orthorhombic zirconium ruthenium phosphide(010) surface, 3.9 Å film by DFT-PBE (remark: doubtful: it includes the strain energy of another functional's geometry) → E_surf 2.2 J m⁻²
BaIn4Si3 in P4/mmm, no. 123 by PBE+SOC → electronic density of states near the Fermi level (within about 0.4 eV) 0.491 states/eV per atom
SnGeO4 in Pmn21, (010) surface, 9.3 Å film by DFT-PBE → mean NN distance 1.941 angstrom, geometric slab thickness excluding atomic radii 9.054 angstrom, smallest interatomic separation 1.889 angstrom
diamond-cubic Ge in Fd-3m, (111) surface, 16.4 Å film, hydrogen-capped by DFT-PBE → electron affinity χ 4.1 eV
HfO8Si2Sn in I-4m2, no. 119 by DFT-PBE → average volume per atom 11 Å³/atom
silicon carbide (SiC) in Pmma, no. 51, (100)-oriented surface, 4.5 Å film by MACE-MPA-0 (machine-learned potential) → E_surf 1.6 J m⁻² [measured: SiC (hexagonal, P63mc): mean surface energy 3 J/m²]
Mg5Zn2O7 in C2/m by DFT-PBE (remark: doubtful: it includes the strain energy of another functional's geometry) → formation energy -2.3 eV per atom
Al3GaIn2N6 in P3m1, no. 156, neutral N monovacancy (V_N) (site 6 of 6), 36-atom cell, from the pure elements by PBE+D3(BJ) (remark: doubtful: it includes the strain energy of another functional's geometry) → defect formation energy 1.4 eV
GaInO3(0001) surface in R-3, no. 148, 9.4 Å film by PBE+D3 → calculated band-gap energy 1.9 eV [measured: bulk GaInO3 (β-Ga2O3 type, C2/m): band gap 3.3 eV (approximate)]
Al2Cu(10-10) surface in P-3m1, no. 164, 12.3 Å film by DFT-r2SCAN (remark: doubtful) → electronic density of states near the Fermi level (within about 0.2 eV) 0.316 states/eV per atom
Al4MoTi in C2/m, no. 12 by DFT-r2SCAN → electronic density of states near the Fermi level (within about 0.4 eV) 0.435 states/eV per atom
C5Nb2Ta3 in I4/mmm, no. 139, B-for-C substitution (B_C) (next to 4 Nb and 2 Ta), 10% B by DFT-PBE → electronic density of states near the Fermi level (within about 0.4 eV) 0.331 states/eV per atom
Al6NbTa in C2/m, no. 12, Zn-for-Al substitution (Zn_Al) (next to 8 Al, 2 Nb and 2 Ta), 1 in 18 by DFT (LDA) (remark: doubtful: it includes the strain energy of another functional's geometry) → substitutional energy 0.3 eV
Ge7Si in C2/m, (110) surface, 13.0 Å film, hydrogen-capped by PBE+D3 (remark: doubtful: it includes the strain energy of another functional's geometry) → surface energy referenced to the bulk and molecular H2 0.419 J m⁻²
PdInSn in P3m1, (11-20) surface, 8.6 Å film by DFT-PBE → electron work function 4.1 eV
zirconium diarsenide (ZrAs2) in Pnma, no. 62, Ge-for-As substitution (Ge_As) (7-fold site), 6.25% Ge by DFT-PBEsol → electronic density of states near the Fermi level (within about 0.4 eV) 0.228 states/eV per atom
hexagonal Y2O2S in P-3m1, (11-20) surface, 5.6 Å film by vdW-DF-cx → electron affinity χ 1.9 eV
AlGaMn2Sn2 in P4mm, no. 99, neutral Sn antisite on the Ga site (Sn_Ga), 24-atom cell by DFT-r2SCAN → electronic density of states near the Fermi level (within about 0.4 eV) 0.452 states/eV per atom, spin polarisation of the electronic states near the Fermi level -30.89 %, largest on-site spin moment 3.438 Bohr magnetons
CoNiSi2 in Pmm2 by DFT-PBEsol → a-axis lattice constant 2.853 angstrom, lattice parameter b 3.304 angstrom, c 4.704 angstrom, crystallographic density Dx 6.509 g/cc, mean NN distance 2.337 angstrom, smallest interatomic separation 2.336 angstrom
Ga2O3 in R-3 by DFT (LDA) (remark: doubtful: it includes the strain energy of another functional's geometry) → formation energy -2.1 eV per atom [measured: Ga2O3 (β, monoclinic, C2/m): formation enthalpy -1089.1 kJ/mol]
fcc nickel by DFT-PBE → magnetic moment per atom 0.6 Bohr magnetons per atom [measured: saturation moment per atom 0.606 μB (at absolute zero)]
NbWMo in Fmm2 by DFT-PBEsol → electronic density of states near the Fermi level (within about 0.2 eV) 0.485 states/eV per atom, average vF 8.062 10⁵ m/s
dizirconium silicide (Zr2Si) in I4/mcm, no. 140 by MACE-MPA-0 (machine-learned potential) → average volume per atom 19 Å³/atom [measured: volume 19.39 Å³/atom (diffraction)]
BiSb3Se2Te4, ultrathin sheet by DFT-PBEsol → ionization potential (IP) 5.1 eV